KCuVO$_{4}$ (C2/c, no. 15) | DFT (r2SCAN) | maximum on-site magnetic moment: 0.60 μ_B | spontaneous magnetization: 0.00 T | ferromagnetic stabilization energy relative to the lowest competing magnetic order: -20.2 meV per magnetic atom
Sr$_{2}$CrF$_{6}$ (I4/mmm, no. 139) | r2SCAN+U (remark: the magnetic order is undecided) | maximum on-site magnetic moment: 3.06 μ_B | spontaneous magnetization: 0.00 T | ferromagnetic stabilization energy relative to the lowest competing magnetic order: -0.6 meV per magnetic atom
CaEu$_{4}$N$_{3}$ (R3m, no. 160) | DFT (r2SCAN) (remark: the magnetic order is undecided) | maximum on-site magnetic moment: 6.65 μ_B | spontaneous magnetization: 0.00 T | Fermi-level spin polarization magnitude: 0.0 % | ferromagnetic stabilization energy relative to the lowest competing magnetic order: -1 meV per magnetic atom
SrCo$_{2}$H$_{6}$ (Fd$\bar{3}$m, no. 227) | DFT (r2SCAN) | maximum on-site magnetic moment: 0.89 μ_B | spontaneous magnetization: 0.32 T | Fermi-level spin polarization magnitude: 100 % | ferromagnetic stabilization energy relative to the lowest competing magnetic order: 45 meV per magnetic atom
Sr$_{2}$TaMoO$_{6}$ (I4/m, no. 87) | DFT (r2SCAN) | maximum on-site magnetic moment: 1.48 μ_B | spontaneous magnetization: 0.00 T | ferromagnetic stabilization energy relative to the lowest competing magnetic order: -115 meV per magnetic atom
manganese(III) oxide (Mn$_{2}$O$_{3}$) (C2/c, no. 15) | hybrid DFT (HSE06) | maximum on-site magnetic moment: 3.32 μ_B | spontaneous magnetization: 0.00 T; vs experiment: Mn2O3 (Pbca): ordered moment = 3.5 μB (for Mn, 2 K, neutron powder diffraction)
MnVF$_{5}$ (C2/c, no. 15) | r2SCAN+U | maximum on-site magnetic moment: 4.20 μ_B | spontaneous magnetization: 0.88 T | ferromagnetic stabilization energy relative to the lowest competing magnetic order: 0.5 meV per magnetic atom
Ag$_{2}$MnSnTe$_{4}$ (I$\bar{4}$2m, no. 121) | DFT (r2SCAN) | maximum on-site magnetic moment: 4.38 μ_B | spontaneous magnetization: 0.00 T | ferromagnetic stabilization energy relative to the lowest competing magnetic order: -14 meV per magnetic atom